DFT results

AgAlTe2 (silver aluminium telluride) (P3m1) by SevenNet-0 (machine-learned potential) → c44 6.66 GPa, Voigt-Reuss-Hill Poisson ratio ν_VRH 0.411, longitudinal sound velocity vl (polycrystalline) 3.095 km/s, polycrystalline transverse sound velocity 1.203 km/s, Debye temperature from elastic constants 127.8 K
face-centered cubic aluminum, uniaxial [111] strain of +2% by GGA-PBEsol → unit-cell parameter a 4.028 Å, volumetric mass density 2.743 g/cm3, mean nearest-neighbour distance 2.825 Å, smallest first-neighbour distance of aluminum 2.825 Å, longest Al bond length in the first coordination shell 2.872 Å, average strain perpendicular to the loading direction -0.500 %; vs measured: unstrained Al (Fm-3m): a = 4.04 Å, density = 2.7 g/cm³ (cast)
beta-NaFeO2-type zinc germanium nitride, +4.5% isotropic strain within the (001) plane by GGA-PBEsol → longest Ge bond length in the first coordination shell 1.923 Å, strain perpendicular to the (001) plane -2.283 %
double perovskite barium zinc tungstate by DFT-LDA → theoretical direct band gap 3.394 eV
Si2GeSn (P-4m2) by mBJ → theoretical energy band gap 0.77 eV
CoZrN2Cl (F222), +2.4% isotropic strain within the (001) plane by GGA-PBEsol → total magnetic moment per atom 0.00 μ_B/atom
Ti3Pd3GeSi2 (P-62m), -2.4% isotropic strain within the (0001) plane by r²SCAN → unit-cell parameter a 6.294 Å, c-axis length 3.871 Å, volumetric mass density 7.397 g/cm3, mean nearest-neighbour distance 2.479 Å, smallest first-neighbour distance of titanium 2.658 Å, longest Ti bond length in the first coordination shell 3.259 Å
Cs6Cr2O5 (cesium chromium oxide) (Cm) by GGA-PBE → unit-cell parameter a 7.722 Å, unit-cell parameter b 12.28 Å, c-axis length 7.577 Å, volumetric mass density 4.617 g/cm3, mean nearest-neighbour distance 2.394 Å, β (conventional cell) 100.6 degrees
ScBa2TaO6 (scandium barium tantalum oxide) (P4/mmm), 67% unlike-species pairs, P4/mmm ordering by GGA-PBEsol → mean atomic volume 13.8 Å^3/atom
Sn6S5Se (P-3m1) by GGA-PBEsol → c44 52.09 GPa, Voigt-Reuss-Hill Poisson ratio ν_VRH 0.271, longitudinal sound velocity vl (polycrystalline) 4.372 km/s, polycrystalline transverse sound velocity 2.451 km/s, Debye temperature from elastic constants 281.4 K
TaNbN (tantalum niobium nitride) (P3m1), uniaxial [0001] strain of -0.5% by GGA-PBEsol → electronic density of states near the Fermi level (within about 0.2 eV) 0.367 states/eV per atom, average band velocity magnitude at EF 6.537 10⁵ m/s, E_strained − E_unstrained 0.442 meV/atom, uniaxial tensile stress (negative in compression) -1.582 GPa
SbAlP2 (R3m) by GGA-PBE (remark: without LO-TO splitting) → maximum zone-center phonon frequency (no LO-TO splitting) 471 cm-1
monoclinic HfO2 (P21/c), -0.5% biaxial strain in the (100) plane by GGA-PBE → hole effective mass (harmonic mean over directions) 2.381 m0, E_strained − E_unstrained 0.836 meV/atom, average in-plane normal stress (+ tensile, − compressive) -2.070 GPa
Zr3P2S3 (P-62m), uniaxial [0001] strain of -0.5% by GGA-PBEsol → mean atomic volume 19.1 Å^3/atom
AlTaO4 (aluminium tantalate) (C2/m), +1.5% isotropic strain within the (001) plane by GGA-PBE → theoretical direct band gap 4.338 eV
Ga3Te2Se, 2D slab, +4.5% in-plane biaxial strain by DFT-LDA (remark: doubtful) → E_vac − E_CBM 4.27 eV
Heusler Co2MnGa (Fm-3m) by GGA-PBE → Debye temperature from elastic constants 466.3 K; vs measured: Debye temperature = 360 K (L21 full Heusler, single crystal, calorimetric, specific heat)
CuPt-ordered Ga2PAs, -1.5% isotropic strain within the (11-20) plane by GGA-PBE → mean atomic volume 22.1 Å^3/atom
hcp scandium (P63/mmc) by PET-MAD-S 1.6 (machine-learned potential) → mean atomic volume 25.2 Å^3/atom; vs measured: volume = 25.00 Å³/atom (diffraction)
wurtzite AlN (P63mc) by HSEsol → theoretical energy band gap 5.51 eV; vs measured: band gap = 5.9 eV (hexagonal, 293 K)
Tl2SnCl6 (thallium hexachlorostannate) (Fm-3m) by HSE06@PBE → theoretical direct band gap 3.732 eV
LaScAl2O6 (lanthanum scandium aluminum oxide) (Imm2), uniaxial [001] strain of +0.5% by r²SCAN → unit-cell parameter a 5.296 Å, unit-cell parameter b 7.401 Å, c-axis length 5.253 Å, volumetric mass density 5.385 g/cm3, mean nearest-neighbour distance 1.962 Å, smallest first-neighbour distance of aluminum 1.870 Å
FeCoPt2B4 (Pm), on the lattice of FeCoNi2B4 by r²SCAN → electronic density of states near the Fermi level (within about 0.2 eV) 0.286 states/eV per atom
MgCdZn2Te4 (magnesium cadmium zinc telluride) (Pm), -0.75% isotropic strain within the (001) plane by GGA-PBE → hole effective mass (harmonic mean over directions) 0.229 m0, E_strained − E_unstrained 0.897 meV/atom, average in-plane normal stress (+ tensile, − compressive) -0.523 GPa
VSnS4 (vanadium tin sulfide), 2D slab by GGA-PBE → electronic density of states near the Fermi level (within about 0.2 eV) 0.422 states/eV per atom, DOS spin polarization near EF 70.59 %, maximum spin magnetic moment on a single atom 0.806 μB
rock salt indium(III) nitride (Fm-3m) by RPBE → mean atomic volume 13.3 Å^3/atom; vs measured: InN (P63mc): volume = 15.39 Å³/atom (diffraction)
K2SrGeI6 (P4/mmm), at p = 1.5 GPa by GGA-PBE → theoretical direct band gap 1.210 eV
Co-Al compound CoAl3 (R-3m) by GGA-PBEsol → electronic density of states near the Fermi level (within about 0.2 eV) 0.507 states/eV per atom, average band velocity magnitude at EF 5.141 10⁵ m/s, DOS spin polarization near EF -21.02 %, maximum spin magnetic moment on a single atom 0.598 μB
LaLuNb2O8 (lanthanum lutetium niobium oxide) (C2) by r²SCAN → theoretical direct band gap 4.195 eV
SrFe2P4O14 (P-1), spins antiparallel between neighbouring (001) planes by LDA+U (remark: doubtful: it includes the strain energy of another functional's geometry) → energy relative to the ferromagnetically initialized state -19.58 meV per Fe atom
LaScHf2O7 (C2/c), C2 order with 33% unlike pairs by SevenNet-0 (machine-learned potential) → GH 25.65 GPa, Young's modulus (Voigt–Reuss–Hill average) 71.17 GPa, maximum zone-centre vibrational frequency of the computational cell 835.2 cm-1, energy difference ΔE with respect to the C2 arrangement having 100% dissimilar-atom pairs 30.83 meV/atom, Voigt-Reuss-Hill Poisson ratio ν_VRH 0.387, longitudinal sound velocity vl (polycrystalline) 4.843 km/s
Na2MgZnAs2 (sodium magnesium zinc arsenide) (P-4m2) by DFT-LDA (remark: without LO-TO splitting) → maximum zone-center phonon frequency (no LO-TO splitting) 313 cm-1